formula, space group, case, measured, functional, remark, calculated band gap [eV]
SrScCuS3, #63, -, "band gap 2.24 eV (powder, diffuse reflectance)", HSEsol, -, 1.86
Na2TaNbO6, R3, -, -, GW (G0W0 from PBE), -, 3.98
MnFe2Pt2Ni7, Pmmm, on the lattice of MnFe2Co2Ni7, -, LDA, -, 0.00
Hg2Mg2S3Se, P3m1, -, -, GGA-PBE, -, 0.53
InGaS2, P-6m2, +2% biaxial strain in the (0001) plane, -, HSE06, -, 1.54
cadmium(II) chloride, -, "nanosheet, strained +0.8% along both in-plane axes", -, GGA-PBEsol, -, 3.96
NaScO2, #141, at 3 GPa, -, HSE06, -, 5.33
Ni3Pd, #225, -, -, GGA-PBE, -, 0.00
La2SSe2, #187, "biaxial ε∥ = -0.5%, (10-10) plane", -, HSE06@PBE, -, 2.22
Al2AsSb, #156, -, -, GW (G0W0 from PBE), -, 1.28
cubic double perovskite Ba2AgO6I, -, -, -, HSE06, -, 1.14
BaCaTi2O6, P4/mmm, "+1% uniaxial strain along [110], other dimensions held", -, TASK, -, 2.59
8H-silicon carbide, -, "biaxial ε∥ = +1.5%, (10-10) plane", "unstrained SiC (8H, P63mc): band gap 2.86 eV (indirect, exciton gap)", GGA-PBEsol, -, 1.45
In2Ga2P3Sb, Amm2, +3% biaxial strain in the (010) plane, -, HSE06, "doubtful: the step to a band edge, which was taken from another method's bands, may not hold here", 0.00
CdZn3S3Se, #6, "biaxial ε∥ = +1%, (001) plane", -, GGA-PBEsol, -, 1.48
InGa2P3, #119, -, -, GW (G0W0 from PBE), -, 1.91
MgZnO2, P3m1, "+1.6% uniaxial strain along [0001], other dimensions held", "MgZnO2 (alloy, P63mc): band gap 4.5 eV (film)", GW (G0W0 from PBE), -, 3.32
rock-salt PbTe, Fm-3m, -, "band gap 0.31 eV (cubic, 298 K)", B3PW91, -, 1.57
LiBiHf2O6, #12, "biaxial ε∥ = +1.6%, (001) plane", -, SCAN, -, 3.51
zinc-blende SiGe, #216, -1% uniaxial deformation along [111], "Si0.5Ge0.5 (alloy, amorphous): optical gap 1.43 eV (film, hydrogenated a-Si,Ge:H, about 50 at.% Ge, magnetron sputtered, Tauc plot)", HSE06, -, 1.02
BaSrZr2O6, #44, at 16 GPa, -, HSE06@PBE, -, 5.59
barium yttrium tantalate, #225, -, "band gap 4.6 eV (powder, diffuse reflectance)", HSE06@PBE, -, 5.16
platinum(IV) oxide, -, nanosheet, -, HSE06, -, 3.39
NaCuO, #139, -, -, PBE0, -, 3.36
Sn4SSe2Te, #6, -, -, PW91, -, 0.51
cadmium selenide, #187, -, "CdSe (phase not stated): band gap 1.74 eV (bulk, direct)", PBE+D4, -, 0.00
ScInGaN3, #8, "biaxial ε∥ = +1.6%, (100) plane", -, GGA-PBEsol, -, 1.36
portlandite CaH2O2, -, "biaxial ε∥ = +1.5%, (0001) plane", -, rSCAN, -, 4.77
ZrSiC2, P63mc, -3% biaxial strain in the (10-10) plane, -, GGA-PBE, "doubtful: the k-points may have missed a band edge, or a crossing of bands", 0.78
neodymium oxybromide, #67, -, -, PBE0, -, 5.26
In7P5As2, #160, -, -, GGA-PBE, -, 0.00
ScTaO4, P-4m2, at 8 GPa, -, LDA, -, 2.39